DFT-PBEsol run on hexagonal Fe3Sn, +1.2% biaxial strain in the (0001) plane finished: mean atomic volume = 13.4 Å³ per atom; vs measured: unstrained Fe3Sn (P63/mmc): volume = 13.98 Å³/atom (diffraction)
PET-OMAD-S (machine-learned potential) run on Cd2Cs2SnTe4 (C2/m) finished: mean atomic volume = 36.8 Å³ per atom
DFT-r2SCAN run on Al2GaN3 (R3) finished: mean atomic volume = 10.7 Å³ per atom
DFT (LDA) run on MoSn2 (I4/mcm) finished: mean atomic volume = 20.0 Å³ per atom
r²SCAN+rVV10 run on ordered PbS0.6Se0.4 (R-3m) finished: mean atomic volume = 27.3 Å³ per atom
mBEEF run on Au2BaSi (Pmmn) finished: mean atomic volume = 24.9 Å³ per atom
HSE12s run on ordered LaIn0.5Ga1.5Al2 (Amm2) finished: mean atomic volume = 21.4 Å³ per atom
DFT-HSE06 run on SnSi7 (Cm), +0.8% biaxial strain in the (001) plane finished: mean atomic volume = 21.9 Å³ per atom
DFT-PBEsol run on Hg2MgSeTe2 (P3m1) finished: mean atomic volume = 32.2 Å³ per atom
DFT (LDA) run on ordered Ge0.8Sn0.2 (C2/m) finished: mean atomic volume = 23.9 Å³ per atom
DFT-r2SCAN run on CdInTi10 (C2/m) finished: mean atomic volume = 17.7 Å³ per atom
PET-OMat-S (machine-learned potential) run on Rh9Ta2Ti (P-3m1) finished: mean atomic volume = 14.6 Å³ per atom